- Na$_{2}$Ga$_{2}$GeS$_{6}$ (Fdd2, #43): HSE06 E$_{f}$ -0.93 eV/atom
- chalcanthite (CuSO$_{4}$·5H$_{2}$O): LDA E$_{f}$ -1.32 eV/atom; vs expt.: formation enthalpy -2279.7 kJ/mol for CuSO4(H2O)5
- lacunar spinel GaV4Se8 (F-43m): revPBE E$_{f}$ -0.69 eV/atom
- LaOs$_{2}$ (P6$_{3}$/mmc, #194): BLYP E$_{f}$ -0.17 eV/atom
- β-NbPt$_{3}$: BLYP E$_{f}$ -0.66 eV/atom
- FeB-type LaSi (Pnma, #62): LDA E$_{f}$ -0.75 eV/atom; vs expt.: formation enthalpy -130 kJ/mol (298 K)
- CsOH (Cmc21): PBE E$_{f}$ -1.28 eV/atom; vs expt.: CsOH (α): formation enthalpy -416.7 kJ/mol, or -1.44 eV/atom (298 K)
- CaNb2O6 (Pbcn): PBEsol E$_{f}$ -2.93 eV/atom; vs expt.: formation enthalpy -2664 kJ/mol (powder, 298.15 K)
- defect chalcopyrite HgIn$_{2}$Se$_{4}$: r2SCAN, corrected for spin-orbit coupling E$_{f}$ -0.60 eV/atom
- Ca$_{3}$Cr$_{2}$Si$_{3}$O$_{12}$ garnet: optB88-vdW E$_{f}$ -3.03 eV/atom; vs expt.: formation enthalpy -6034.6 kJ/mol, or -3.1272 eV/atom (uvarovite, 298 K)
- CaSi$_{2}$B$_{2}$O$_{8}$ (Pnma, #62): RPBE E$_{f}$ -2.59 eV/atom
- AlB2-type CrB$_{2}$: r2SCAN E$_{f}$ -0.36 eV/atom; vs expt.: formation enthalpy -125.4 kJ/mol (298 K)
- C15 LuFe2 (Fd-3m): vdW-DF2 E$_{f}$ -0.19 eV/atom
- Tl$_{2}$Te$_{3}$ (Cc, #9): rev-vdW-DF2 E$_{f}$ -0.14 eV/atom; vs expt.: Tl2Te3 (C2/c): formation enthalpy -90.2 kJ/mol, or -0.187 eV per atom (at 298 K, by electromotive force measurements)
- orthorhombic LaScO$_{3}$ (Pnma, #62): HSE06 E$_{f}$ -3.69 eV/atom
- spinel CdIn$_{2}$O$_{4}$: RPBE E$_{f}$ -1.30 eV/atom
- A15 V3Si (Pm-3n): LDA E$_{f}$ -0.51 eV/atom; vs expt.: formation enthalpy -185.6 kJ/mol (powder, calorimetry)
- MgAgAs-type HfNiSn: PBE0 E$_{f}$ -0.74 eV/atom
- KSbSe$_{2}$ (P$\bar{1}$, #2): r2SCAN+D4 E$_{f}$ -0.80 eV/atom
- Heusler Ni$_{2}$NbAl: MACE-MPA-0 (a learned potential that was trained on PBE), at its own relaxed structure and not DFT's E$_{f}$ -0.42 eV/atom
- kesterite Cu$_{2}$ZnSnS$_{4}$: r2SCAN+rVV10 E$_{f}$ -0.57 eV/atom; vs expt.: formation enthalpy -467.6 kJ/mol
- cubic CsSnCl$_{3}$: r2SCAN+rVV10 E$_{f}$ -1.70 eV/atom
- Ni3TeO6 (R3): PBE0 E$_{f}$ -1.33 eV/atom; vs expt.: formation enthalpy -1265 kJ/mol (powder, 298 K, transpiration vapour pressure)
- 1T-PtS$_{2}$: r2SCAN-L E$_{f}$ -0.42 eV/atom; vs expt.: formation enthalpy -26.64 kcal/mol (298 K)
- monoclinic As$_{2}$Te$_{3}$: vdW-DF2 E$_{f}$ 0.02 eV/atom; vs expt.: formation enthalpy -37.7 kJ/mol, or -0.0781 eV/atom (monoclinic, 298.15 K)
- rock-salt TiC (Fm-3m): BEEF-vdW E$_{f}$ -0.81 eV/atom; vs expt.: formation enthalpy -184.5 kJ/mol, or -0.95618 eV/atom (298.15 K)
- argutite (GeO$_{2}$): B3LYP E$_{f}$ -1.64 eV/atom; vs expt.: formation enthalpy -580.1 kJ/mol (298.15 K)
- C15 NbCr$_{2}$ (Fd$\bar{3}$m, #227): r2SCANh E$_{f}$ 0.47 eV/atom; vs expt.: formation enthalpy -8.701 kJ/mol (drop solution calorimetry)
- tongbaite (Cr$_{3}$C$_{2}$): PBEsol E$_{f}$ -0.21 eV/atom; vs expt.: formation enthalpy -92.1 kJ/mol (298 K)
- orthorhombic Sb$_{2}$S$_{3}$: optB86b-vdW E$_{f}$ -0.32 eV/atom; vs expt.: formation enthalpy -158 kJ/mol (orthorhombic)
- corundum-type Rh$_{2}$O$_{3}$: RPBE E$_{f}$ -0.51 eV/atom; vs expt.: Rh2O3 (phase not stated): formation enthalpy -383 kJ/mol (298 K)
- ZnSeO$_{3}$ (Pbca, #61): revPBE+D3 E$_{f}$ -1.00 eV/atom; vs expt.: ZnSeO3 (phase not stated): formation enthalpy -155.9 kcal/mol (298 K)